Computed values

PET-OMat-S+D3(BJ) (machine-learned potential) predicts that tetradymite-type Sb₂SeTe₂ has a lowest optical phonon frequency at Γ (imaginary shown as negative) of 44.61 cm-1.
MACE-MPA-0 (machine-learned potential) gives Li4CoZnIn2 (R3m) a lowest optical phonon frequency at Γ (imaginary shown as negative) of 68.31 cm-1.
GGA-PBE predicts that NaLuBiI (P4/mmm) (remark: doubtful) has a lowest optical phonon frequency at Γ (imaginary shown as negative) of 26.92 cm-1.
LDA predicts that HfSSe (P3m1) ([11̄00], [112̄0] shear strain component = +3%) has a lowest optical phonon frequency at Γ (imaginary shown as negative) of 107.5 cm-1.
r²SCAN gives a two-dimensional structure of Sb₂Se₂Te (biaxially strained in plane by +1.5%) a lowest optical phonon frequency at Γ (imaginary shown as negative) of 29.74 cm-1.
SevenNet-l3i5 (machine-learned potential) predicts that YScGaN₃ (Imm2) has a lowest optical phonon frequency at Γ (imaginary shown as negative) of -153.5 cm-1.
GGA-PBE predicts that Ga2PAs (R3m) (on the lattice of In2PAs) has a lowest optical phonon frequency at Γ (imaginary shown as negative) of 73.25 cm-1.
GGA-PBEsol gives InAlPSb (R3m) (biaxially strained by +2% in the (0001) plane, cell otherwise fixed) a lowest optical phonon frequency at Γ (imaginary shown as negative) of 51.30 cm-1.
GGA-PBEsol gives Ba2ZrSnO6 (P4/mmm) a lowest optical phonon frequency at Γ (imaginary shown as negative) of 87.11 cm-1 and an average electronic part of the relative permittivity of 4.786.
PET-OMat-S (machine-learned potential) gives a two-dimensional structure of NbSeTe a lowest optical phonon frequency at Γ (imaginary shown as negative) of 59.25 cm-1.
GGA-PBEsol gives Sr₂Ca₂As₂O (Imm2) (lattice parameters set to Sr₂Ca₂Sb₂O values) a lowest optical phonon frequency at Γ (imaginary shown as negative) of 52.62 cm-1.
GGA-PBEsol gives rutile GeO₂ ((001)-plane biaxial strain: -1%) a lowest optical phonon frequency at Γ (imaginary shown as negative) of 148.5 cm-1, an average electronic part of the relative permittivity of 4.367 and a long-wavelength index of refraction (isotropic average) of 2.090. Experimentally, unstrained GeO2 (P42/mnm) has an electronic permittivity of 4.1 (in the basal plane). Experimentally, unstrained GeO2 (tetragonal, rutile, P42/mnm) has a refractive index of 2.05.
MACE-MPA-0 (machine-learned potential) predicts that Co₂TiRuSi₈ (Pmm2) has a lowest optical phonon frequency at Γ (imaginary shown as negative) of 81.88 cm-1.
MACE-MPA-0 (machine-learned potential) gives InAlPAs (Pmm2) a lowest optical phonon frequency at Γ (imaginary shown as negative) of 84.90 cm-1.
PET-OMat-S (machine-learned potential) gives In₃Ga₃Al₂Sb₈ (P3m1) a lowest optical phonon frequency at Γ (imaginary shown as negative) of 19.54 cm-1.
GGA-PBE predicts that CdZn₂Te₃ (I4̄m2) ([001], [110] shear strain component = +1.5%) has a lowest optical phonon frequency at Γ (imaginary shown as negative) of 40.11 cm-1.